Calculated properties

## zinc-blende ZnSe (F-43m), (110) surface, 12.2 Å film
GGA-PBE results
electron affinity χ: 4.06 eV
measured: electron affinity = 4.12 eV ((110) face, photoemission ionisation energy minus band gap)

## tetragonal thallium monosulfide (I4/mcm, no. 140)
optB86b-vdW results
heat of formation: -0.32 eV per atom
measured: formation enthalpy = -52.72 kJ/mol (298 K)

## PtSn4 (Ccce), (001) surface, 6.5 Å film
r²SCAN results
remark: doubtful: it includes the strain energy of another functional's geometry
surface energy per unit area: 0.61 J/m²

## 1T-PtSe2 (P-3m1)
DFT-LDA results
D(E) averaged from about 0.2 eV below to about 0.2 eV above EF: 0.252 states/eV per atom
mean Fermi speed: 4.822 10⁵ m/s